DFT results

[EAM (force field)] ZrAuCu2Ni2 (Imm2): cell volume per atom = 13.6 Å3/atom
[PET-OMat-S (machine-learned potential)] ScZr4Cu (P4/mmm): cell volume per atom = 21.4 Å3/atom
[r²SCAN] AlCu3 (Pmmn): cell volume per atom = 12.1 Å3/atom
[PBEsol] CaAuInGa (C2/m): cell volume per atom = 21.1 Å3/atom
[HSE06] Zn3Cd5S8 (Pm): cell volume per atom = 23.3 Å3/atom
[PET-MAD-S 1.6 (machine-learned potential)] Mg2Hg4SeS5 (P1): cell volume per atom = 25.5 Å3/atom
[PET-MAD-S 1.6+D3(BJ) (machine-learned potential)] Rb2SiH5F (I4mm): cell volume per atom = 14.9 Å3/atom
[r²SCAN] Ti2InAl (P4/mmm): cell volume per atom = 17.5 Å3/atom
[PET-OMAD-S (machine-learned potential)] LuSc5Ru4Al2 (I4/mmm): cell volume per atom = 17.2 Å3/atom
[BEEF-vdW] Ti3Se2S3Te (P1): cell volume per atom = 23.4 Å3/atom
[PET-MAD-S 1.6 (machine-learned potential)] ZrRe2 (P63/mmc): cell volume per atom = 17.5 Å3/atom
[r²SCAN] Zr6Ni2Li3CuAl6 (P-6): cell volume per atom = 16.8 Å3/atom
[MACE-MPA-0 (machine-learned potential)] InAlSb2 (P3m1): cell volume per atom = 33.0 Å3/atom
[PET-MAD-S 1.6 (machine-learned potential)] HfScNbB6 (P-6m2): cell volume per atom = 9.7 Å3/atom
[PBEsol] GaB3P4 (Amm2): cell volume per atom = 14.3 Å3/atom
[rev-vdW-DF2] CuO2 (copper peroxide) (R-3m): cell volume per atom = 9.9 Å3/atom; vs experiment: CuO2 (Fmmm): volume = 18.93 Å³/atom (diffraction)